Computed values

Compound  Symmetry  Case  Functional  Remark  Maximum zone-center phonon frequency (no LO-TO splitting) [cm⁻¹]  measured
tungstenite (tungsten disulfide)  No. 194  under +3.38% shear between [11-20] and [0001]  HSE06+D3  without LO-TO splitting  460  unstrained WS2 (P63/mmc): highest zone-centre phonon 438.3 cm⁻¹ (powder, 300 K, infrared reflectance)
arsenic(III) sulfide  No. 31  fixed P<sub>2</sub>S<sub>3</sub> cell  PET-MAD-S 1.6+D3(BJ) (machine-learned potential)  without LO-TO splitting  391  -
ZrSrSi<sub>2</sub>O<sub>7</sub>  No. 5  fixed SrZrGe<sub>2</sub>O<sub>7</sub> cell  r²SCAN  without LO-TO splitting  910  -
InLaSe<sub>2</sub>  No. 160  -  SevenNet-l3i5 (machine-learned potential)  without LO-TO splitting  134  -
Co<sub>2</sub>SbAsS<sub>2</sub>  No. 4  +3% [001] uniaxial strain, lateral dimensions fixed  PET-OMat-S+D3(BJ) (machine-learned potential)  without LO-TO splitting  376  -
CuWNi<sub>2</sub>  No. 123  -  GGA-PBEsol  without LO-TO splitting  273  -
copper(I) telluride  No. 96  -  GGA-PBEsol  without LO-TO splitting  230  -
Cd5MgS4Te2  P3m1  -  PET-OMat-S (machine-learned potential)  without LO-TO splitting  340  -